Calculated properties

HSE06 gives TiNb2V2N5 (space group P3m1) a computed bandgap energy of 0.00 eV.
PBEsol+SOC predicts that FeCuZn6 (space group P4/mmm) (remark: not the ground state) has a computed bandgap energy of 0.00 eV.
HSE06 predicts that Zr4In2BN (space group P-3m1) has a computed bandgap energy of 0.00 eV.
DD-PBE0 predicts that Cu2InScO4 (space group P2/m) has a computed bandgap energy of 2.97 eV.
HSE12s predicts that Zr2Ag3Ge (space group Pmm2) (same cell size and shape as Zr2Zn3Ge) has a computed bandgap energy of 0.00 eV.
HSE12+SOC gives Cd4SSeTe2 (space group I-42m) a computed bandgap energy of 1.36 eV.
HSE06 predicts that Ta10MoW (space group C2/m) (+1.5% biaxial strain in the (001) plane) has a computed bandgap energy of 0.00 eV.
PBEsol gives CdZn3S3Se (space group R3m) a computed bandgap energy of 1.20 eV.
AM05 gives Zr6AlGa2C3 (space group C2/m) a computed bandgap energy of 0.00 eV.
DD-r2SCANH gives open-framework silicon (Si24) (-0.5% equibiaxial strain in (010)) a computed bandgap energy of 1.09 eV. As measured, unstrained Si (Cmcm) has a band gap of 1.29 eV (powder, optical absorption edge).
r²SCAN predicts that LiHgSeI (space group R3m) has a computed bandgap energy of 0.42 eV.
HSE03 gives TiMoP (space group Pmmn) a computed bandgap energy of 0.00 eV.
rVV10 predicts that Pb2TeBrCl (space group C2/m) has a computed bandgap energy of 1.64 eV.
GW (G0W0@r2SCAN) gives MgZn3Se4 (space group P3m1) (same cell size and shape as MgZn3S4) a computed bandgap energy of 3.55 eV.
HSE06 gives Mg4STe3 (space group Cm) a computed bandgap energy of 2.80 eV.
HISS predicts that Ni4Ag (space group R-3m) (same cell size and shape as Pd4Ag) has a computed bandgap energy of 0.00 eV.
HISS predicts that MgTaCo2 (space group P4/mmm) (-0.8% equibiaxial strain in (001)) has a computed bandgap energy of 0.00 eV.
HSE12 predicts that Mg3Mn3Se4Te2 (space group P3m1) (remark: not the ground state) has a computed bandgap energy of 1.73 eV.
HISS gives CN (space group Pnnm) (-4.5% biaxial strain in the (010) plane, other dimensions held) a computed bandgap energy of 6.90 eV.
TPSS predicts that Cd2MgS2Te (space group P3m1) has a computed bandgap energy of 0.37 eV.
PBEsol predicts that Al5Sb3Te3 (space group Pmm2) has a computed bandgap energy of 0.76 eV.
HISS predicts that MgBiO3 (space group R-3) (-2% equibiaxial strain in (10-10)) has a computed bandgap energy of 2.89 eV.
DD-r2SCANH gives Pb4GeSe3Te2 (space group R3m) (remark: doubtful: the cells may differ in a second way, such as a distortion that only some of them made, so their differences needn't come from the stated change) a computed bandgap energy of 0.60 eV.
HSE06 gives Al7P2Sb5 (space group R3m) (same cell size and shape as Ga7P2Sb5) a computed bandgap energy of 0.96 eV.